First-principles data

SevenNet-0 (machine-learned potential) run on monoclinic ScInCd2Al2O8 (space group Pm, monoclinic) finished: average volume per atom = 12.5 Å3/atom
MEAM (force field) run on Fe (space group I-43m) finished: average volume per atom = 11.9 Å3/atom [experimental value: Fe (Im-3m): volume = 11.78 Å³/atom (298 K, diffraction)]
BLYP run on cubic VN (vanadium mononitride) (space group Fm-3m, cubic), at 9 GPa finished: average volume per atom = 8.8 Å3/atom [experimental value: VN (Fm-3m) at ambient pressure: volume = 8.77 Å³/atom (diffraction)]
r2SCAN meta-GGA run on tetragonal InGaTe2 (space group I4/mcm, tetragonal), biaxial ε∥ = +1.2%, (001) plane finished: average volume per atom = 31.5 Å3/atom
SevenNet-0 (machine-learned potential) run on cubic GeCo (space group Pm-3m, cubic) finished: average volume per atom = 12.4 Å3/atom
DFT-LDA run on InGa3Te2Se2 (space group P3m1), at 2 GPa finished: average volume per atom = 26.1 Å3/atom
DFT-LDA run on Ge4SSe3 (space group Pm), -3% biaxial strain in the (001) plane finished: average volume per atom = 20.2 Å3/atom
GGA-PBEsol run on Zn8S5Se3 (space group P3m1), +1% uniaxial strain along [1-100] finished: average volume per atom = 20.5 Å3/atom